formula	space group	theory	mean atomic volume [Å³/atom]	measured
ScInSn	Cmcm, orthorhombic	r²SCAN+rVV10	23	-
rock-salt YAs	-	PBEsol	24	volume = 24.21 Å³/atom (diffraction)
Li$_{5}$InS$_{4}$	P2$_{1}$/m, monoclinic	r²SCAN+rVV10	18	-
Ba3GeO	Pnma	r²SCAN+rVV10	31	-
Ca(N3)2	Fddd	HSE06	13	-
As$_{2}$Te$_{3}$	Pnma, orthorhombic	HSE06+D3	27	As2Te3 (C2/m): volume = 28.35 Å³/atom (300 K, diffraction)
LiCaCl$_{3}$	Cmc2$_{1}$, orthorhombic	HSE06+D3	24	-
wurtzite CdS	-	HSE06	26	volume = 25.12 Å³/atom (diffraction)
Cu2HgSiTe2Se2	C2	r2SCAN	25	-
chalcopyrite ZnSiSb$_{2}$	-	r²SCAN+rVV10	27	-
ErBiTe$_{3}$	R3m, rhombohedral	r²SCANh	35	-
Cd2Nb2O7	Fd-3m	r2SCAN	13	volume = 12.67 Å³/atom (diffraction)